Computed values

NdTlSe₂ (neodymium thallium selenide) in R-3m by MS0 (remark: not the ground state; doubtful: the cell isn't fully relaxed) → max. atomic spin moment m_s 2.582 Bohr magnetons
Ba₂TbSbO₆ in Fm-3m by DFT-r2SCAN → max. atomic spin moment m_s 5.863 Bohr magnetons
Y3VO6 in R-3 by r2SCAN+D3(BJ)-ATM → max. atomic spin moment m_s 1.681 Bohr magnetons
double perovskite La₂NiRuO₆, (010) facet, 5.6-Å-thick slab by r2SCAN+rVV10 → max. atomic spin moment m_s 1.563 Bohr magnetons
Sr₈RuIrO₁₂ (strontium ruthenium iridium oxide) in R-3 by DFT-HSE06 → max. atomic spin moment m_s 2.100 Bohr magnetons
zircon-type HoAsO₄ by MS1 → max. atomic spin moment m_s 3.892 Bohr magnetons
MoNCl₃ in P-1, neutral Cl vacancy defect (VCl) (site 4 of 6), 40-atom simulation cell by B3LYP (remark: doubtful: the result may have an error that comes from the set-up or the analysis) → max. atomic spin moment m_s 0.356 Bohr magnetons
Cs₂VF₄ (cesium vanadium fluoride) in I4/mmm, (001) facet, 14.6-Å-thick slab by DFT-HSE06 (remark: not the ground state) → max. atomic spin moment m_s 2.432 Bohr magnetons
YMn₃Ga₄O₁₂ (yttrium manganese gallium oxide) in Im-3 by DD-RSH-CAM (remark: not the ground state) → max. atomic spin moment m_s 3.644 Bohr magnetons
delafossite LaCuO₂ in R-3m, Cr replacing Cu (CrCu), substituted fraction x = 1/8 by PBEsol0 (remark: doubtful: differences from other cells or methods may come from unequal k-meshes, smearings or other settings) → max. atomic spin moment m_s 3.415 Bohr magnetons
Ba2MnB2O6 in C2/m by r2SCAN+rVV10 (remark: not the ground state) → max. atomic spin moment m_s 4.417 Bohr magnetons
MgVO₃ (magnesium vanadium oxide) in Cmcm by mBEEF → max. atomic spin moment m_s 1.085 Bohr magnetons
KMnCl₃ (potassium manganese chloride) in P2₁/m, (010) facet, 7.8-Å-thick slab by HISS (remark: not the ground state) → max. atomic spin moment m_s 4.562 Bohr magnetons
MnBi₂GeS₆ in R3 by AM05 (remark: not the ground state; doubtful: the moment doesn't fit the electron count, so bands are partly filled on this k-mesh) → max. atomic spin moment m_s 3.008 Bohr magnetons
CuAlF6 in R-3 by PBEsol+SOC → max. atomic spin moment m_s 1.104 Bohr magnetons, max. abs. orbital moment on a single atom 0.103 Bohr magnetons
Mn-Fe-Co compound MnFeCo₂ in I-4m2, neutral Mn vacancy defect (VMn), 32-atom simulation cell by DFT-HSE06 → max. atomic spin moment m_s 3.698 Bohr magnetons
Ti-Mn-Pt-Al compound TiMnPtAl in F-43m, (110) facet, 4.2-Å-thick slab by DFT (LDA) (remark: doubtful) → max. atomic spin moment m_s 2.960 Bohr magnetons
LiFeW₂O₈ (lithium iron tungsten oxide) in C2/c by r2SCAN+rVV10 (remark: not the ground state) → max. atomic spin moment m_s 4.032 Bohr magnetons [lab value: ordered moment 4.2 μB (for Fe, give or take 0.1, the amplitude of a nearly circular cycloid, at 5 K, by neutron diffraction, on a powder)]
RbBeF₃ (rubidium beryllium fluoride) in P2₁2₁2₁, neutral H at an interstitial site (Hᵢ), 40-atom simulation cell by DFT-PBEsol (remark: doubtful: two programs disagree under PBEsol) → max. atomic spin moment m_s 0.793 Bohr magnetons
GdTaO4 in P2/c, (010) surface, 10.9 Å film by HISS → max. atomic spin moment m_s 6.928 Bohr magnetons
InMnBr₃ (indium manganese bromide) in Pnma by DFT-r2SCAN → max. atomic spin moment m_s 4.587 Bohr magnetons
PbFe₂P₄O₁₄ in P-1 by r2SCAN+rVV10 (remark: not the ground state) → max. atomic spin moment m_s 4.126 Bohr magnetons
KGdTe₄ (potassium gadolinium telluride) in P4/nbm by DFT-PBEsol → max. atomic spin moment m_s 6.960 Bohr magnetons
Na₂PdCrF₇ (sodium palladium chromium fluoride) in Imma by DFT-r2SCAN (remark: doubtful: the run may have ended in a false, metastable or unconverged electronic or spin state) → max. atomic spin moment m_s 0.895 Bohr magnetons